Simulation summary

When the Mo<sub>P</sub> defect in CuPN<sub>2</sub> (I-42d) (dopant: Mo, 10%) is calculated with HLE17, the total spin magnetic moment of the cell is 1.009 μB.
When Ag substituting for Ca in rock-salt CaO (Fm-3m) (1 in 27) is calculated with vdW-DF-cx (remark: doubtful: it includes the strain energy of another functional's geometry), the substitutional energy is 6.42 eV.
We ran BLYP on the (100) surface of CaSc2Zn9 (C2/m) (8.5 Å film) (remark: doubtful: it includes the strain energy of another functional's geometry) and found that its surface energy γ is 1.05 J/m².
We ran DFT-r2SCAN on Ag<sub>4</sub>CaSrGe<sub>2</sub>S<sub>8</sub> (P222) and found that its threshold energy for strong absorption (10 per micrometer) is 2.755 eV, its R at 589 nm is 23.29 %, its refractive index at 589 nm is 2.865, its extinction coefficient k at 589 nm is 0.047, its refractive index at 193 nm is 2.238 and its extinction coefficient k at 193 nm is 1.794.
We ran DFT-r2SCAN on the Vac<sub>Te</sub><sup>×</sup> defect (site 4 of 5) in VMo<sub>3</sub>S<sub>3</sub>Te<sub>5</sub> (P1) (supercell of 24 atoms) (remark: doubtful: the average over energy may be far from the value at the Fermi level itself, and can even change the other way) and found that its average DOS within approximately ±0.4 eV of the Fermi level is 0.244 states/eV per atom.
We ran optB88-vdW on Mg<sub>2</sub>NaRbP<sub>2</sub> (P4mm) and found that its Voigt–Reuss–Hill shear modulus is 15.26 GPa, its aggregate Young's modulus Y (VRH) is 38.66 GPa, its elastic stiffness coefficient c<sub>11</sub> is 78.87 GPa and its elastic stiffness coefficient c<sub>12</sub> is 8.07 GPa.
We ran PET-OMat-S (machine-learned potential) on CuNiF<sub>6</sub> (R-3) and found that its elastic stiffness coefficient c<sub>44</sub> is 51.30 GPa, its Poisson's ratio (Hill) is 0.155, its aggregate compressional wave velocity V<sub>P</sub> is 4.560 km/s, its isotropic aggregate V<sub>S</sub> is 2.914 km/s and its Debye temperature derived from elastic moduli is 419.5 K.
Measurements on SnO2 (P42/mnm) find a volume of 11.92 Å³/atom (diffraction). We ran DFT-r2SCAN on tin dioxide (P6<sub>2</sub>22) and found that its mean atomic volume is 22.8 Å3/atom.
We ran DFT-r2SCAN on the V<sub>Ti</sub><sup>×</sup> defect (7-fold site) in NiTi<sub>4</sub>Zr<sub>3</sub>Si<sub>8</sub> (Pm) (32-atom cell, chemical potentials of the pure elements) and found that its ΔE<sub>f</sub> is 3.44 eV.
We ran DFT (LDA) on tusionite (MnB<sub>2</sub>SnO<sub>6</sub>) and found that its largest local spin magnetic moment μ<sub>spin</sub> is 4.458 μB.
We ran HSEsol on the Ga<sub>Si</sub> defect in trivanadium silicide (C2) (1 out of 8) (remark: doubtful: the cell isn't fully relaxed) and found that its average DOS within approximately ±0.4 eV of the Fermi level is 0.474 states/eV per atom.
When InAg<sub>2</sub>Se<sub>2</sub>S(010) (Cc) (18.7 Å thin film) is calculated with DFT-HSE06 (remark: doubtful: it includes the strain energy of another functional's geometry), the surface energy γ is 0.35 J/m².
When a two-dimensional crystal of Hf<sub>3</sub>S<sub>2</sub>Se<sub>2</sub>Te<sub>2</sub> (C2) (1L nanosheet) is calculated with HSE06+D3, the energy of cleavage is 0.23 J/m².
When the Cu<sub>i</sub><sup>×</sup> defect in germanium dioxide (Ima2) (36-atom cell, Ge-rich growth conditions) is calculated with DFT (LDA) (remark: doubtful: it includes the strain energy of another functional's geometry), the ΔE<sub>f</sub> is 1.89 eV.
When BiInNi<sub>3</sub>(11-20) (P-6m2) (6.4 Å thin film) is calculated with DFT-PBEsol, the surface energy γ is 1.02 J/m².
When CuRh5Al9 (R3) is calculated with DFT-PBEsol, the average DOS within approximately ±0.4 eV of the Fermi level is 0.433 states/eV per atom and the energy of mixing ΔE<sub>mix</sub> (reference states: Cu<sub>2</sub>Al<sub>3</sub> and Rh<sub>2</sub>Al<sub>3</sub>, both in space group P-3m1) is -39.65 meV atom⁻¹.
When MoZrSi(010) (Pnma) (5.2 Å thin film) is calculated with vdW-DF-C09, the average DOS within approximately ±0.2 eV of the Fermi level is 0.998 states/eV per atom.
We ran SevenNet-0 (machine-learned potential) on Cu<sub>2</sub>Pd<sub>3</sub> (P4/mmm) and found that its lowest zone-center optical phonon frequency (negative if imaginary) is 49.49 cm^-1.
We ran DFT-PBEsol on the (100) surface of K2CdGeSe4 (I-42m) (11.9 Å film) and found that its theoretical band-gap energy is 1.88 eV.
When In<sub>2</sub>PdZr (P4/mmm) is calculated with DFT-PBEsol, the average DOS within approximately ±0.4 eV of the Fermi level is 0.456 states/eV per atom.
When the P<sub>Bi</sub> defect in Bi<sub>2</sub>Zn<sub>2</sub>Ba (I4/mmm) (dopant: P, 25%) is calculated with DFT-r2SCAN (remark: doubtful), the average DOS within approximately ±0.4 eV of the Fermi level is 0.261 states/eV per atom.
We ran DFT-r2SCAN on Al<sub>2</sub>CuPt<sub>2</sub>Ru (P-4m2) and found that its unit-cell parameter a is 4.070 angstrom and its lattice constant c is 6.012 angstrom.
When In<sub>4</sub>Ni<sub>4</sub>Co<sub>4</sub>Zr<sub>3</sub>Hf (P-43m) is calculated with DFT-r2SCAN, the average DOS within approximately ±0.4 eV of the Fermi level is 0.287 states/eV per atom, the spin polarisation near the Fermi level is 37.42 %, the largest local spin magnetic moment μ<sub>spin</sub> is 1.590 μB and the energy of mixing ΔE<sub>mix</sub> (reference states: HfCoNiIn and ZrCoNiIn, both in space group F-43m) is 0.107 meV atom⁻¹.
We ran EAM (force field) on AlCu<sub>4</sub>Pt<sub>2</sub> (Cm) and found that its mean atomic volume is 13.5 Å3/atom.
When the Se<sub>Nb</sub><sup>×</sup> defect in NbNa<sub>3</sub>S<sub>2</sub>Se<sub>2</sub> (Fmm2) (supercell of 32 atoms) is calculated with DFT (LDA), the total spin magnetic moment of the cell is 0.929 μB and the largest local spin magnetic moment μ<sub>spin</sub> is 0.281 μB.
When the Co<sub>Rh</sub> defect (6-fold site) in Rh<sub>7</sub>Yb<sub>4</sub>Sb<sub>6</sub> (Im-3m) (1 out of 14) is calculated with AM05 (remark: 4f moments left out), the average DOS within approximately ±0.4 eV of the Fermi level is 0.425 states/eV per atom, the spin polarisation near the Fermi level is -4.10 % and the largest local spin magnetic moment μ<sub>spin</sub> is 0.957 μB.
We ran DFT-HSE06 on a (100) film of MgHf2Ni2 (about 7 Å thick (on the ordered crystal's own axes), with Zr for the outermost Hf) and found that its average DOS within approximately ±0.2 eV of the Fermi level is 0.571 states/eV per atom.
We ran rVV10 on the Ta<sub>Mo</sub> defect in Ni<sub>7</sub>Mo (Fm-3m) (1 out of 4) and found that its average DOS within approximately ±0.4 eV of the Fermi level is 1.402 states/eV per atom, its spin polarisation near the Fermi level is -19.59 %, its total spin magnetic moment of the cell is 5.986 μB and its largest local spin magnetic moment μ<sub>spin</sub> is 0.702 μB.
When a two-dimensional crystal of Sn<sub>2</sub>ZrS<sub>2</sub>Se<sub>4</sub> is calculated with MS2, the theoretical largest gap near E<sub>F</sub> is 0.719 eV and the theoretical energy gap between occupied and unoccupied states is 0.719 eV.
When ScMg<sub>5</sub>Ca<sub>4</sub>(110) (P4/mmm) (5.4 Å thin film) is calculated with DFT (LDA), the work function Φ is 2.11 eV.
We ran PET-OMat-S (machine-learned potential) on Te substituting for As (site 4 of 4) in Ga5Al2As4Sb3 (Cm) (1 in 12) and found that its substitutional energy is 0.42 eV.
We ran DFT (LDA) on Y2Fe3Al (P63/mmc) and found that its average DOS within approximately ±0.4 eV of the Fermi level is 1.161 states/eV per atom, its spin polarisation near the Fermi level is -39.60 % and its largest local spin magnetic moment μ<sub>spin</sub> is 1.773 μB.